First-principles data

When MgHgTe2 (space group R3m) is calculated with r2SCAN+rVV10, the atomic volume is 34.0 Å^3/atom.
When diaspore-type GaO₂H is calculated with r2SCAN, the atomic volume is 8.2 Å^3/atom. Experimentally, it has a volume of 8.19 Å³/atom (diffraction).